Computed values

[hybrid DFT (HSE06)] KRb3Cl4F4 [Amm2] (remark: without LO-TO splitting): highest optical phonon frequency at Γ = 484 1/cm
[HISS] KScS2 [P-3m1]: Θ_D (elastic) = 406.0 K
[DFT-PBEsol] In2O3 [Pnnm] (remark: without LO-TO splitting): highest optical phonon frequency at Γ = 907 1/cm; vs measured: In2O3 (cubic bixbyite, Ia-3): highest zone-centre phonon = 636.2 cm⁻¹ (single crystal, 10 K, Raman spectroscopy)
[SevenNet-l3i5+D3(BJ) (machine-learned potential)] Sn3S2Se4 [P3m1], +1% uniaxial strain along [0001], other dimensions held: minimum optical phonon frequency ω_min at the Γ point (imaginary modes negative) = 18.82 1/cm
[r2SCAN+D3(BJ)] skippenite (Bi2Se2Te): V/N = 30.8 A^3/atom; vs measured: volume = 29.43 Å³/atom (diffraction)
[PET-OMat-S (machine-learned potential)] TaCo2B4 [Immm] (remark: without LO-TO splitting): highest optical phonon frequency at Γ = 796 1/cm
[SevenNet-0 (machine-learned potential)] Sn3Ge2Pb [I-4m2]: minimum optical phonon frequency ω_min at the Γ point (imaginary modes negative) = 28.52 1/cm
[DFT-PBEsol] ordered Na0.5Li1.5Se [P-4m2]: calculated bandgap = 2.83 eV
[DFT (r2SCAN)] BaRuAs [P4/nmm], (001) in-plane biaxial strain of +2%: V/N = 29.9 A^3/atom
[DFT-PBEsol] Sn2PbSi [P-6m2]: bulk elastic modulus = 44 GPa
[rSCAN] ZrAsSe [C2/m]: electronic DOS in a window of about ±0.4 eV centered on the Fermi energy = 0.189 states/eV per atom
[DFT-PBEsol] wurtzite AlN, +2.25% [0001]/[1-100] shear strain: strain-induced change in total energy = 1.842 meV/atom, stress in shear = 2.509 GPa
[PET-OMat-S (machine-learned potential)] Hf6CuAg5 [Cmm2]: V/N = 19.2 A^3/atom
[DFT (r2SCAN)] AlMo4 [I4/m] (remark: without LO-TO splitting): highest optical phonon frequency at Γ = 324 1/cm
[PET-OMAD-S (machine-learned potential)] TaNbAu3 [Cmcm]: bulk elastic modulus = 180 GPa
[PET-OMAD-S (machine-learned potential)] LuCu4Ga [Cmmm]: heat of formation = -0.25 eV per atom
[MS-PBEl] V6CN2 [P-31m], on the lattice of Ta6CN2: electronic DOS in a window of about ±0.2 eV centered on the Fermi energy = 0.744 states/eV per atom
[DFT (LDA)] TiSnTe4 [P3m1], +0.75% biaxial strain in the (0001) plane: V/N = 27.7 A^3/atom
[DFT (r2SCAN)] Ti4CuGa [I422]: calculated density = 5.639 g/cc, average nearest-neighbor distance ⟨d_NN⟩ = 2.582 Å, lattice constant a = 6.356 Å, lattice parameter c = 4.733 Å, avg. NN distance at the Ti site (15 neighbors) = 3.018 Å
[rev-vdW-DF2] ZnLaRu2Ge2 [P4mm], lattice fixed to that of MgLaRu2Ge2: electronic DOS in a window of about ±0.2 eV centered on the Fermi energy = 0.443 states/eV per atom
[hybrid DFT (HSE06)] MgGa2Si2 [I4/mmm], lattice fixed to that of MgGa2Al2: calculated bandgap = 0.00 eV
[hybrid DFT (HSE06)] ordered PtIn0.5Ga0.5 [P4/mmm]: electronic DOS in a window of about ±0.2 eV centered on the Fermi energy = 0.322 states/eV per atom
[DFT-PBEsol] HfCrSi2C4 [P3m1]: maximum local spin moment = 1.585 μ_B
[hybrid DFT (HSE06)] SrCaPb2O6 [Pmc21]: calculated lowest direct bandgap = 1.563 eV
[DFT-PBEsol] MgScAlO4 [Imma]: minimum optical phonon frequency ω_min at the Γ point (imaginary modes negative) = 150.2 1/cm
[DFT-PBEsol] GaB3As3Bi [P3m1]: calculated bandgap = 0.00 eV
[WC] CaCdO2 [R-3m] (remark: doubtful: it includes the strain energy of another functional's geometry): heat of formation = -2.07 eV per atom
[DFT-PBEsol] Nb2Ni [Fmmm]: polycrystalline transverse sound velocity = 2.774 km s⁻¹, Θ_D (elastic) = 375.7 K
[DFT-PBEsol] BeAg2GeS4 [I-42m]: bulk elastic modulus = 74 GPa
[GW (G0W0@r2SCAN)] MgZn5S3Se3 [P3m1]: calculated bandgap = 3.08 eV
[hybrid DFT (HSE06)] ordered Cs0.5Rb0.5H [R3m]: average electron effective mass = 0.45 m0
[DFT-PBEsol] SrLaAgGe [F-43m]: V/N = 26.5 A^3/atom